{"compound": "Fe2AlB2 MAB phase", "system": "+0.8% biaxial strain parallel to (001)", "method": "PBEsol", "lattice constant a [Å]": 2.918, "lattice constant b [Å]": 11.09, "lattice constant c [Å]": 2.776, "density [g/cm³]": 5.929, "mean distance to the nearest neighbour [Å]": 2.006, "shortest distance from Al to its first shell of neighbours [Å]": 2.285, "measured": "Fe2AlB2 (orthorhombic Fe2AlB2 type, Cmmm): a = 2.926, b = 11.025, c = 2.871 Å (300 K, X-ray powder diffraction, on the paper's own axes)"}
{"compound": "intermetallic Au2AgCu2Zn2", "space_group": "C2/m, no. 12", "method": "PET-OMAD-S (machine-learned potential)", "volume [Å³/atom]": 14.3}
{"compound": "Cs3Rb2AuBiSb", "space_group": "R3m, no. 160", "method": "HSE06", "theoretical band gap [eV]": 1.17}
{"compound": "Sn2Si2CGe3", "space_group": "Cmm2, no. 35", "method": "SOGGA", "volume [Å³/atom]": 20.9}
{"compound": "MoSn2S4Se2", "space_group": "C2/m, no. 12", "system": "+2% biaxial strain parallel to (001)", "method": "rev-vdW-DF2", "magnetic moment [μB/atom]": 0.09}
{"compound": "Ag2Al", "space_group": "Pmmn", "system": "-0.5% biaxial strain in the (001) plane", "method": "MS2", "density of states within about 0.2 eV of the Fermi level [states/eV per atom]": 0.310}
{"compound": "intermetallic Ir3CuAl4", "space_group": "I4/mmm, no. 139", "system": "42% unlike-species pairs, I4/mmm ordering", "method": "r²SCAN+SOC", "remark": "doubtful: it includes the strain energy of another functional's geometry", "formation energy [eV/atom]": -0.82}
{"compound": "Ca4Au3Sb (calcium gold antimonide)", "space_group": "I4/mmm, no. 139", "method": "HSE06", "density of states within about 0.2 eV of the Fermi level [states/eV per atom]": 0.412, "shear modulus (Hill average) [GPa]": 24.48, "Young's modulus (Hill average) [GPa]": 62.72, "elastic constant C11 [GPa]": 76.07, "elastic constant C12 [GPa]": 40.41, "elastic constant C13 [GPa]": 29.80}
{"compound": "intermetallic CaAuBi", "space_group": "P63mc, no. 186", "system": "ε_biax = +3% in the (0001) plane, all other strains zero", "method": "HSE06", "density of states within about 0.2 eV of the Fermi level [states/eV per atom]": 0.050}
{"compound": "CaCu6As2 (calcium copper arsenide)", "space_group": "P4/mmm, no. 123", "system": "+3.38% shear deformation between [110] and [001]", "method": "CHGNet 0.3.0 (machine-learned potential)", "remark": "doubtful: it relaxed to a cell whose proportions differ from the given one's by over 8%", "energy relative to the unstrained cell [meV/atom]": 1.691, "shear stress [GPa]": 1.014}
{"compound": "Zr6Sn3N2 (zirconium tin nitride)", "space_group": "C2/m, no. 12", "method": "r2SCAN", "volume [Å³/atom]": 19.4}
{"compound": "Cr3Al4", "space_group": "I4/mmm", "system": "-1.6% biaxial strain in the (001) plane", "method": "PBEsol", "strain normal to the (001) plane [%]": 1.933}
{"compound": "AuInGeS4", "space_group": "I-4, no. 82", "method": "PET-OMAD-S+D3(BJ) (machine-learned potential)", "volume [Å³/atom]": 22.2}
{"compound": "intermetallic LuAu2", "space_group": "P6/mmm, no. 191", "system": "under uniaxial strain of +3.6% in the [0001] direction", "method": "OFR2", "volume [Å³/atom]": 20.5}
{"compound": "intermetallic Pd7Al", "space_group": "I4/mmm, no. 139", "method": "PET-OMAD-S (machine-learned potential)", "remark": "without LO-TO splitting", "highest zone-center phonon [cm-1]": 255}
{"compound": "anticotunnite Li2O", "system": "under uniaxial strain of -0.75% in the [001] direction", "method": "PET-MAD-S 1.6+D3(BJ) (machine-learned potential)", "energy relative to the unstrained cell [meV/atom]": 0.199, "uniaxial stress, positive in tension [GPa]": -1.196}
{"compound": "intermetallic Li2MgSn", "space_group": "F-43m, no. 216", "method": "PBEsol", "volume [Å³/atom]": 19.1}
{"compound": "CaNb2O6 (calcium niobium oxide)", "space_group": "C2/m, no. 12", "method": "r2SCAN", "lattice constant a [Å]": 9.999, "lattice constant b [Å]": 3.816, "lattice constant c [Å]": 7.241, "density [g/cm³]": 4.299, "mean distance to the nearest neighbour [Å]": 1.915, "β of the conventional cell [°]": 115.9, "measured": "CaNb2O6 (orthorhombic, Pbcn): density 4.7 g/cm³ (single crystal, directly measured, not X-ray, direct density measurement)"}
{"compound": "MgCdSe2 (magnesium cadmium selenide)", "space_group": "C2/m, no. 12", "method": "PBEsol", "theoretical smallest direct gap [eV]": 0.435}
{"compound": "Pd8Ga2Bi", "space_group": "C2/m", "method": "SevenNet-0 (machine-learned potential)", "bulk modulus [GPa]": 120}
{"compound": "intermetallic V2Cr2Al5", "space_group": "Immm, no. 71", "system": "+1% biaxial strain parallel to (001)", "method": "optPBE-vdW", "magnetic moment [μB/atom]": 0.20}
{"compound": "Ga2AlPAs2", "space_group": "Imm2", "method": "PBEsol", "remark": "doubtful", "static dielectric constant": 13.6}
{"compound": "Fe6InGe", "space_group": "P4/mmm", "method": "PBEsol", "volume [Å³/atom]": 12.4}
{"compound": "VNi5As (vanadium nickel arsenide)", "space_group": "P4/mmm, no. 123", "method": "PBEsol+SOC", "density of states within about 0.2 eV of the Fermi level [states/eV per atom]": 0.980, "largest spin moment on one atom [μB]": 0.652, "largest orbital moment on one atom, in size [μB]": 0.005}